First-principles data

tetragonal AgCa₃In₂ (P4/mmm) was studied in LAK, where its formation enthalpy equals -0.43 eV per atom. hexagonal Ag₅Sr (P6/mmm) was studied in LDA, where its average DOS within approximately ±0.2 eV of the Fermi level equals 0.413 states/eV per atom. monoclinic LuO₈ScTa₂ (P2) was studied in r²SCAN, where its mean nearest-neighbour (NN) distance of scandium for a coordination number of 6 equals 2.143 Å and its mean nearest-neighbour (NN) distance of lutetium for a coordination number of 6 equals 2.217 Å. Within BEEF-vdW, tetragonal InPd₅Sb (P4/mmm) is found to have a formation enthalpy of -0.46 eV per atom. Within PBEsol, orthorhombic Cu₂HgSe₂SiTe₂ (Fmm2) is found to have a bulk elastic modulus of 61 GPa. GaAl3BP5 (R3m) (-1% biaxial strain in the (0001) plane) was studied in PBEsol, where its total energy per atom referenced to zero strain equals 2.268 meV per atom and its avg. in-plane stress (+ = tension) equals -1.979 GPa. cubic ordered PtAl₀.₂₅Ga₀.₇₅Ge (P-43m) was studied in r²SCAN, where its calculated density equals 10.27 g cm⁻³, its avg. NN distance rNN equals 2.568 Å, its unit-cell edge length a equals 5.957 Å, its mean nearest-neighbour (NN) distance of aluminum for a coordination number of 4 equals 2.545 Å and its mean nearest-neighbour (NN) distance of gallium for a coordination number of 4 equals 2.591 Å. tetragonal Cu₂LaO₂ScTe₂ (P4mm) (using the LuScCu₂O₂Te₂ cell parameters) was studied in r²SCAN, where its avg. NN distance rNN equals 2.388 Å and its avg. NN distance at the La site (4 neighbors) equals 2.349 Å. Within MACE-MPA-0 (machine-learned potential), tetragonal Co₂Ge₂Sr (I4/mmm) is found to have a min. optical phonon freq. at Γ (imag. as negative) of 116.1 cm⁻¹. Within PET-OMAD-S (machine-learned potential), cubic CaMg₇Se₈ (F-43m) is found to have a mixing enthalpy with respect to F-43m MgSe and F-43m CaSe of 15.99 meV per atom, an isotropic Poisson ratio (VRH) of 0.412, an aggregate compressional wave velocity VP of 4.169 km/s, a vt (polycrystal) of 1.614 km/s and a θD from elastic constants of 181.3 K. trigonal GaSc₃Zn₂ (P-3m1) ((0001) biaxial strain, ε∥ = +1.6%, ε⊥ = 0) was studied in PBEsol (remark: without LO-TO splitting), where its highest-frequency Γ mode without LO–TO splitting equals 234 cm⁻¹. Within TASK, monoclinic ordered Mg₀.₄Zn₀.₆Se₀.₆S₀.₄ (Cm) is found to have a harmonic average of the effective mass of holes over crystal directions of 0.543 m0. Within v2-sregTM, tetragonal N₅Nb₄ (I4/m) ([100] axis strained uniaxially by +1.5%) is found to have an average DOS within approximately ±0.2 eV of the Fermi level of 0.228 states/eV per atom. Within PET-OMAD-S (machine-learned potential), cubic Mo₂NbV (F-43m) (remark: without LO-TO splitting) is found to have a highest-frequency Γ mode without LO–TO splitting of 274 cm⁻¹. beta-N₃Na was studied in HSEsol, where its calculated minimum direct band gap equals 5.853 eV. zinc-blende SeZn (F-43m) ([110] axis strained uniaxially by +3%) was studied in HSEsol, where its calculated minimum direct band gap equals 2.145 eV. Experimentally, unstrained SeZn (zincblende, F-43m) has a band gap of 2.82 eV (0 K). Within r²SCAN, trigonal AlAs₂Ga₂Sb (P3m1) (remark: without LO-TO splitting) is found to have a highest-frequency Γ mode without LO–TO splitting of 367 cm⁻¹. Within MACE-MPA-0 (machine-learned potential), tetragonal MnRu₂Ta (P4/mmm) is found to have a Voigt–Reuss–Hill shear modulus of 110.4 GPa, a polycrystalline Young's modulus (Hill) of 288.3 GPa, an elastic modulus C11 of 409.1 GPa, an elastic modulus C12 of 125.3 GPa, an elastic modulus C13 of 206.7 GPa and an elastic modulus C33 of 330.8 GPa. cubic Ag₃LiSe₄Zr (P-43m) was studied in PBEsol, where its harmonic average of the effective mass of holes over crystal directions equals 0.570 m0, its Voigt–Reuss–Hill shear modulus equals 14.90 GPa, its polycrystalline Young's modulus (Hill) equals 39.20 GPa, its elastic modulus C11 equals 64.27 GPa and its elastic modulus C12 equals 20.96 GPa. monoclinic LaNa₂S₃ScSe (Pm) (+1% isotropic strain within the (010) plane) was studied in r²SCAN (remark: without LO-TO splitting), where its highest-frequency Γ mode without LO–TO splitting equals 277 cm⁻¹. orthorhombic AsBiSb₂Y₄ (Cmmm) was studied in PBEsol, where its formation enthalpy equals -1.23 eV per atom. Within PET-OMAD-S (machine-learned potential), monoclinic CdCu₂SSeSiTe₂ (Cm) (+3.6% [100]/[010] shear strain) is found to have a total energy per atom referenced to zero strain of 1.383 meV per atom and a shearing stress (τ) of 0.507 GPa. Within BEEF-vdW, orthorhombic Ca₃OSi (Imma) ([010] axis strained uniaxially by -3.6%) is found to have a volume of 20.8 Å3/atom. As measured, unstrained Ca3OSi (Pnma) has a volume of 20.98 Å³/atom (diffraction). Within HSE06, monoclinic Ag₆Au₂CuSn₃ (C2/m) is found to have a calculated bandgap energy of 0.00 eV. Within PBEsol, orthorhombic Mn₆NbTa₂V₃ (Cmmm) (remark: doubtful: it relaxed to a cell whose proportions differ from the given one's by over 8%) is found to have an average DOS within approximately ±0.4 eV of the Fermi level of 0.500 states/eV per atom, a Voigt–Reuss–Hill shear modulus of 108.7 GPa, a polycrystalline Young's modulus (Hill) of 285.5 GPa, a Γ-point frequency of the computational cell's topmost phonon branch of 348.3 cm⁻¹, a mixing enthalpy with respect to P4/mmm NbVMn₂ and P4/mmm TaVMn₂ of 0.449 meV per atom and an isotropic Poisson ratio (VRH) of 0.313. orthorhombic Al₂Ir₃Mn₃Ta₃Tl (Imm2) (-0.75% isotropic strain within the (001) plane) was studied in r2SCAN+rVV10+SOC, where its calculated bandgap energy equals 0.35 eV. Within LDA (VWN), hexagonal Ga₃Rh₂RuSc₃ (P-62m) is found to have an average DOS within approximately ±0.2 eV of the Fermi level of 0.773 states/eV per atom. Within PBEsol, trigonal ordered CsSnP₀.₅Sb₀.₅ (P3m1) is found to have a min. optical phonon freq. at Γ (imag. as negative) of 34.28 cm⁻¹. Ba2HFCl2 (P-4m2) was studied in r²SCAN, where its εs equals 8.4. MgPb3SeTe3 (R3m) was studied in HLE17, where its harmonic average of the effective mass of holes over crystal directions equals 0.688 m0. Within LDA, orthorhombic AgInSr (Imm2) (-0.75% isotropic strain within the (001) plane) is found to have a calculated bandgap energy of 0.00 eV. Cu2GaBS4 (I-4) was studied in PBEsol, where its bulk elastic modulus equals 105 GPa.